Computed values

According to B1WC, BeTiIrAl [F-43m, No. 216] has an incompressibility of 200 GPa.
According to DFT-LDA, Cu₂SnS₂Se [Cmc2₁, No. 36] has a calculated Eg of 0.00 eV.
At the PET-OMAD-S (machine-learned potential) level, AgCuAl₂Se₄ [Amm2, No. 38] shows a volume per atom of 22.6 Å³ per atom.
At the HSE06 hybrid DFT level, ordered Sr₂AsCl₀.₅Br₀.₅ [P-1, No. 2] (1.5 GPa) shows a maximum first-shell Br–neighbour separation r_max of 3.306 Å and a volumetric change of -4.013 %.
At the r2SCAN0 level, Sr₂CaI₆ [C2/m, No. 12] shows a calculated direct band gap of 5.858 eV.
According to r2SCAN+rVV10, SiSb2Te4 [R3m] (R3m order with 30% unlike pairs) has a ρ of 6.097 g/cm³, a mean NN distance of 2.957 Å, an a of 4.213 Å and a unit cell dimension c of 83.13 Å.
At the r2SCAN+rVV10 level, PbCO3 [Pmmn] (at 2 GPa) shows a volume per atom of 11.7 Å³ per atom. Experiment gives PbCO3 (Pnma) at ambient pressure a volume of 13.50 Å³/atom (diffraction).
According to r2SCAN meta-GGA, TiPt₃ [Pmmn, No. 59] has a volume per atom of 15.2 Å³ per atom. Experiment gives TiPt3 (P-3m1) a volume of 14.61 Å³/atom (diffraction).
At the r2SCAN meta-GGA level, Ca₃Sn₂O₇ [I4/mmm, No. 139] shows a ρ of 4.866 g/cm³, a mean NN distance of 2.108 Å, an a of 4.017 Å, a unit cell dimension c of 19.87 Å and a mean Sn-site bond distance (CN = 6) of 2.013 Å.
At the DFT (PBEsol) level, ordered Sn₀.₂Ge₀.₈Te [Cm, No. 8] (ε_[100] = -2%, uniaxial) shows an a of 7.294 Å, a b-axis length of 4.214 Å, a unit cell dimension c of 17.82 Å, a ρ of 6.409 g/cm³, a mean NN distance of 2.879 Å and a smallest first-neighbour distance of tellurium of 2.848 Å.
According to MACE-MPA-0 (machine-learned potential), Cr5Al2CN2 [R-3m] (remark: not the ground state) has a GH of 100.6 GPa, a Young's modulus E in the Hill approximation of 250.8 GPa, a second-order elastic constant C11 of 291.9 GPa, a second-order elastic constant C12 of 89.63 GPa, a second-order elastic constant C13 of 107.1 GPa and a second-order elastic constant C33 of 292.9 GPa.
At the PBEsol+DMFT level, Hf₅TaNbC₃ [P3m1, No. 156] shows a calculated Eg of 0.00 eV.